First-principles data

LaCr3B4O12 in R32, rhombohedral | r2SCAN meta-GGA | net spin moment 0.45 Bohr magnetons per atom
Al2ScN3 in P3m1, trigonal | r2SCAN meta-GGA | volume per atom 11.7 Å3/atom
Li6CuGa in P-6m2, hexagonal | PET-OMAD-S (machine-learned potential) | min. optical phonon freq. at Γ (imag. as negative) 69.69 cm⁻¹
Nb2WMo3 in Cmm2, orthorhombic | SevenNet-l3i5 (machine-learned potential) | bulk modulus B 242 GPa
wurtzite zinc oxide | Tersoff (force field) | elastic constant C44 43.43 GPa; vs experimental value: C44 44 GPa (wurtzite, 298 K)
Pb3ZrHf2O9 in Pm, monoclinic | DFT (PBE) | CBM effective mass 0.34 mₑ
Be2Zn3S4Se in R3m, rhombohedral, uniaxial strain ∥ [11-20]: +1.6% | DFT (PBEsol) | harmonic mean of the directional hole effective masses 0.490 mₑ | energy difference ΔE with respect to the unstrained lattice 1.395 meV per atom | axial stress under uniaxial loading (tensile positive) 1.652 GPa
YScAs2 in P4/mmm, tetragonal | DFT-LDA | elastic constant C33 221.7 GPa | elastic constant C44 41.29 GPa
In3AlP4 in P-43m, +2.4% biaxial strain in the (001) plane, other dimensions held | DFT (PBE) | computed Eg (direct) 0.651 eV; vs experimental value: In3AlP4 (alloy, P63mc): band gap 2.05 eV (nanostructure, 300 K, cathodoluminescence)
Ge3N4 in P31c | HSE06@PBE | computed Eg (direct) 3.762 eV
KIn2CSb in P4mm, tetragonal, -1.5% isotropic strain within the (001) plane | r2SCAN meta-GGA | energy difference ΔE with respect to the unstrained lattice 1.397 meV per atom | mean in-plane stress σ∥ (positive = tensile) -0.632 GPa
hexagonal tungsten trioxide in P6/mmm, hexagonal | r2SCAN meta-GGA (remark: doubtful: it includes the strain energy of another functional's geometry) | total energy with respect to the P4/nmm structure 36.09 meV per atom
Sn2GeSiO8 in Cmm2, orthorhombic | DFT (PBEsol) | speed of sound (shear waves, polycrystal) 4.323 km/s | Debye temperature from elastic constants 657.8 K
In6Se5S, two-dimensional crystal, uniaxially strained by +2% along a shortest lattice vector | PBE+D4 (remark: doubtful) | ionization potential 5.94 eV
Al3ScN4 in P-43m, cubic | DFT (PBE) | computed energy gap 3.26 eV
HfCrN2 in P-6, hexagonal | SevenNet-l3i5 (machine-learned potential) | Hill shear modulus 45.77 GPa | modulus of elasticity (Hill average) 127.9 GPa | elastic constant C11 249.3 GPa | elastic constant C12 201.9 GPa | elastic constant C13 139.2 GPa | elastic constant C33 423.9 GPa
Ge2InGaTe5 in P3m1, trigonal, +1% isotropic strain within the (0001) plane | rev-vdW-DF2 | energy difference ΔE with respect to the unstrained lattice 1.314 meV per atom | mean in-plane stress σ∥ (positive = tensile) 0.675 GPa
ZrHfTi2Si4 in Pmmm, orthorhombic | BLYP (remark: doubtful: it includes the strain energy of another functional's geometry) | ΔEf -0.27 eV/atom
ScTaO4 (scandium tantalate) in Cmmm, orthorhombic | MACE-MPA-0 (machine-learned potential) | volume per atom 12.2 Å3/atom
Pt2CuAl in P4/mmm, tetragonal, +3% [110] uniaxial strain, lateral dimensions fixed | DFT-LDA | electronic density of states near the Fermi level (within about 0.2 eV) 0.183 states/eV per atom | average vF 6.091 10⁵ m/s | energy difference ΔE with respect to the unstrained lattice 11.58 meV per atom
ScInN2 in R-3m | DFT (PBEsol) | min. optical phonon freq. at Γ (imag. as negative) 136.0 cm⁻¹
1T-tin diselenide in P-3m1, trigonal | PBE+D3 | volume per atom 26.9 Å3/atom; vs experimental value: volume 25.73 Å³/atom (diffraction)
cubic perovskite CsHgF3 in Pm-3m, cubic, +2.4% isotropic strain within the (001) plane | HSE06@PBE | computed energy gap 2.46 eV
MnNiP in P-62m, hexagonal, +1.6% isotropic strain within the (0001) plane | DFT (PBE) | electronic density of states near the Fermi level (within about 0.2 eV) 0.710 states/eV per atom | near-EF spin polarization -58.85 % | maximum local spin moment 2.360 μB | energy difference ΔE with respect to the unstrained lattice 5.379 meV per atom | mean in-plane stress σ∥ (positive = tensile) 4.224 GPa